Computed values

Within PBEsol+DMFT, neutral Hf_Nb in hafnium niobium chromium carbide (Hf2NbCr2C5) (#160) (supercell size: 40 atoms) is found to have a largest long-lived d-shell local moment in the paramagnetic state of 1.176 μB and a maximum instantaneous local moment of a d shell of 2.211 μB.
Within LDA, a (11-20)-oriented surface of AlB2-type CrB2 (#191) (5.9 Å slab) is found to have a calculated bandgap energy of 0.00 eV. Experiment gives bulk CrB2 (P6/mmm) a band gap of 0 eV (a metal, no gap).
Re_Mn in manganese iridium germanide (Mn4Ir7Ge6) (#229) (on 1 of 8 sublattice sites) was studied in HISS (remark: not the ground state), where its electronic density of states near the Fermi level (within about 0.4 eV) equals 0.180 states/eV per atom, its degree of spin polarisation around E_F equals 50.93 %, its total spin magnetic moment of the cell equals 37.98 μB and its highest spin magnetic moment among all atomic sites equals 4.571 μB.
Within GGA-PBEsol, a (10-10)-oriented surface of U-Ir-Sn compound UIrSn (#189) (6.3 Å slab) is found to have an electronic density of states near the Fermi level (within about 0.2 eV) of 2.406 states/eV per atom, a degree of spin polarisation around E_F of 74.82 % and a highest spin magnetic moment among all atomic sites of 2.088 μB.
Within GGA-PBEsol, the (100) surface of alpha-V2O5 (Pmmn) (7.1 Å film) is found to have an ionization potential of 7.63 eV.
Neutral V_Pt (site 1 of 5) in Ta-Fe-Pt compound TaFePt14 (#123) (supercell size: 32 atoms) was studied in GGA-PBEsol, where its electronic density of states near the Fermi level (within about 0.4 eV) equals 1.037 states/eV per atom, its degree of spin polarisation around E_F equals -4.73 %, its total spin magnetic moment of the cell equals 9.197 μB and its highest spin magnetic moment among all atomic sites equals 3.364 μB.
Within r²SCAN, Rh_Pt in L10 PtCo (on 1 of 16 sublattice sites) is found to have an electronic density of states near the Fermi level (within about 0.4 eV) of 0.849 states/eV per atom, a degree of spin polarisation around E_F of -63.68 %, a total spin magnetic moment of the cell of 38.72 μB and a highest spin magnetic moment among all atomic sites of 2.121 μB.
Within PET-MAD-S 1.6 (machine-learned potential), Tl4Ag4S6TeSe (#1) is found to have a polycrystalline shear modulus in the Voigt-Reuss-Hill approximation of 12.26 GPa, an aggregate Young's modulus Y (VRH) of 33.89 GPa, a highest Gamma-point phonon wavenumber of the calculated cell of 282.3 cm-1, a ΔH_mix relative to Ag2Tl2S3Se (C2) and Ag2Tl2S3Te (C2) of 1.266 meV/atom, a polycrystalline Poisson's ratio ν (Hill average) of 0.382 and a longitudinal sound velocity v_l (polycrystalline) of 3.186 km/s.
hafnium telluride (Hf3Te2) (#139) was studied in r2SCAN+rVV10, where its electronic density of states near the Fermi level (within about 0.4 eV) equals 0.506 states/eV per atom.
Within GGA-PBEsol, Ag_Nb in C15 Cr2Nb (on 1 of 8 sublattice sites) is found to have a substitutional energy of 1.46 eV.
the Pt-Cu-Au-Zn compound Pt3Cu16Au2Zn3 (#1) (intermediate defect pair) was studied in GGA-PBEsol, where its electronic density of states near the Fermi level (within about 0.4 eV) equals 0.349 states/eV per atom.
A (110)-oriented surface of pyrite-type GeN2 (9.9 Å slab) was studied in GGA-PBEsol, where its E_vac − E_F equals 5.01 eV.
Within GGA-PBEsol, a (100)-oriented surface of Fe-Ni compound Fe7Ni3 (#12) (6.3 Å slab) is found to have a specific surface energy of 2.76 J/m^2.
Within GGA-PBEsol, Co_Pd (site 3 of 4) in Ca-Zr-Pd compound Ca2ZrPd9 (#123) (on 1 of 18 sublattice sites) is found to have an electronic density of states near the Fermi level (within about 0.4 eV) of 0.675 states/eV per atom, a degree of spin polarisation around E_F of -23.55 %, a total spin magnetic moment of the cell of 2.815 μB and a highest spin magnetic moment among all atomic sites of 1.943 μB.
The (010) surface of LaSc2Ga4 (Immm) (8.3 Å film) was studied in HSE06, where its E_vac − E_F equals 3.66 eV.
Ta2BaSe2S4 (#8) was studied in HSE06, where its mean nearest-neighbour distance of S equals 2.364 angstrom and its mean nearest-neighbour distance of Se equals 2.400 angstrom.
A neutral Zr vacancy in ZrNbGe2Sb2 (P4mm) (24-atom cell, from the pure elements) was studied in OFR2 (remark: doubtful: it includes the strain energy of another functional's geometry), where its formation energy equals 3.93 eV.
Within HSE06, a neutral Hg vacancy (next to 2 S and 2 Se) in Hg3SSeTe (Imm2) (30-atom cell) is found to have a calculated maximum gap around the Fermi energy of 0.251 eV and a calculated electronic gap between occupied and empty levels of 0.000 eV.
SnAu2SrSe3S (#1) was studied in PET-MAD-S 1.6 (machine-learned potential), where its θ_D from elastic constants equals 124.8 K.
Neutral V_Ba (next to 6 Au, 1 Ba and 6 Ge) in barium gold germanide (Ba4Au5Ge3) (#8) (supercell size: 36 atoms) was studied in GGA-PBEsol, where its electronic density of states near the Fermi level (within about 0.4 eV) equals 0.420 states/eV per atom.
cobalt titanium germanide (CoTi2Ge2) (#127) was studied in PET-OMat-S (machine-learned potential), where its atomic volume equals 14.9 Å^3/atom.
Within HSE06, Ca_Cu in chalcopyrite GaCuS2 (on 1 of 10 sublattice sites) is found to have a calculated maximum gap around the Fermi energy of 1.976 eV and a calculated electronic gap between occupied and empty levels of 0.000 eV. Experiment gives undoped GaCuS2 (I-42d) a band gap of 2.4 eV.
A (100)-oriented surface of calcium magnesium germanide (CaMgGe) (#62) (18.5 Å slab) was studied in MS-PBEl, where its E_vac − E_CBM equals 1.84 eV.
A (100)-oriented surface of Ba-Cu-Sn compound BaCuSn (#129) (11.7 Å slab) was studied in r²SCAN, where its calculated bandgap energy equals 0.00 eV.
Within DD-r2SCANH, Ni substituting for Li in Li3NbO4 (I-43m) (1 in 12) (remark: doubtful) is found to have a calculated maximum gap around the Fermi energy of 2.534 eV.
Pd substituting for Pt (5-fold site) in LaPt2Ga (Pnma) (1 in 16) was studied in r²SCAN, where its electronic density of states near the Fermi level (within about 0.4 eV) equals 0.489 states/eV per atom.
Within r2SCAN+SOC, a (100)-oriented surface of Ag-Zn compound Ag4Zn (#12) (9.5 Å slab) is found to have an E_vac − E_F of 3.97 eV.
Within HISS, Fe substituting for Ni in NiSe2O5 (C2/c) (1 in 4) is found to have a calculated electronic gap between occupied and empty levels of 4.388 eV, a total spin magnetic moment of the cell of 2 μB and a highest spin magnetic moment among all atomic sites of 3.640 μB.
Within r²SCAN, U2O2Te (#139) is found to have a highest spin magnetic moment among all atomic sites of 2.711 μB.
AlSr2GeP (#11) was studied in r²SCAN, where its directionally averaged hole effective mass (harmonic mean) equals 0.225 m₀, its polycrystalline shear modulus in the Voigt-Reuss-Hill approximation equals 22.92 GPa, its aggregate Young's modulus Y (VRH) equals 57.49 GPa, its polycrystalline Poisson's ratio ν (Hill average) equals 0.254, its longitudinal sound velocity v_l (polycrystalline) equals 4.439 km/s and its aggregate shear-wave velocity V_S equals 2.549 km/s.
The (11-20) surface of CdAlAsSe (R3m) (6.2 Å film) was studied in PBEsol+D3, where its E_vac − E_CBM equals 4.21 eV.
Neutral V_Zn in Sc-Pd-Zn compound ScPdZn4 (#216) (supercell size: 24 atoms) was studied in GGA-PBEsol (remark: doubtful), where its electronic density of states near the Fermi level (within about 0.4 eV) equals 0.593 states/eV per atom.